First-principles data

A sheet of PbBr2 was studied in RPBE, where its mean in-plane stiffness (2D Young's modulus) equals 14.73 N/m.
Within PBEsol, perovskite TiFeO3 is found to have a V/N of 9.8 Å³ per atom. Experimentally, TiFeO3 (R-3) has a volume of 10.53 Å³/atom (diffraction).
TiAlO3 (R32) was studied in SevenNet-0 (machine-learned potential), where its V/N equals 9.7 Å³ per atom.
Within PET-OMat-S (machine-learned potential), Al3PAs2 (Imm2) is found to have a V/N of 22.6 Å³ per atom.
SrTiO3 (strontium titanium oxide) (P4mm) was studied in PET-OMAD-S (machine-learned potential), where its V/N equals 11.8 Å³ per atom. Measurements on SrTiO3 (Pm-3m) find a volume of 11.91 Å³/atom (diffraction).
Mg2ZnO3 (magnesium zinc oxide) (Immm) was studied in PBE, where its low-frequency dielectric constant equals 15.1.
Within PBE, SrCuN (strontium copper nitride) (P6_3/mmc) is found to have a shear modulus (VRH average) of 40.43 GPa, a VRH Young's modulus of 104.4 GPa, a single-crystal elastic constant C11 of 142.8 GPa, a single-crystal elastic constant C12 of 77.97 GPa, a single-crystal elastic constant C13 of 44.01 GPa and a single-crystal elastic constant C33 of 136.0 GPa.
Within GFN1-xTB (tight binding), a freestanding sheet of Nb2MoReSeS7 is found to have an average DOS within approximately ±0.2 eV of the Fermi level of 0.473 states/eV per atom.